Ti2Ni2In [P42/mnm] by PBE => a-axis length 6.932 Å, unit-cell edge length c 6.245 Å [measured: a = 6.943, c = 6.232 Å (powder, X-ray diffraction)]
iridium platinum nickel silicide IrPtNi6Si8 [Pm], +2.4% isotropic strain within the (001) plane by PBEsol => a-axis length 5.322 Å, lattice parameter b 3.470 Å, unit-cell edge length c 11.12 Å, ρ_calc 7.796 g/cm3, mean nearest-neighbour distance 2.307 Å, shortest Pt nearest-neighbour distance 2.378 Å